Computed values

| crystal | space group | case | method | result | observed |
|---|---|---|---|---|---|
| Fr2Tl2I3Br | Pm | +2% uniaxial strain along [001] | PBEsol | computed minimum direct band gap 2.857 eV | - |
| Te | P3121 | +0.5% uniaxial strain along [0001] | GW (G0W0@r²SCAN) | computed minimum direct band gap 1.031 eV | unstrained Te (P3121): band gap = 0.33 eV |
| CaAl2C2 | P-3m1 | at 4 GPa | M06-SX | computed minimum direct band gap 2.964 eV | - |
| CsKRb2Li4Te4 | I4mm | +1.5% biaxial strain in the (001) plane | HSE06 | computed minimum direct band gap 3.107 eV | - |
| Ga7P2As3Sb2 | R3m | - | HSE06 | computed minimum direct band gap 0.335 eV | - |
| CuHg2BSe4 | I-4 | - | HSE06 | computed minimum direct band gap 0.768 eV; reciprocal of the direction-averaged inverse hole effective mass 0.186 m_0 | - |
| CsRbCdZn2O4 | Cm | - | DD-RSH-CAM | computed minimum direct band gap 4.124 eV | - |
| ordered Cs0.5Rb0.5F | P4/mmm | - | HSE06 | computed minimum direct band gap 8.214 eV | - |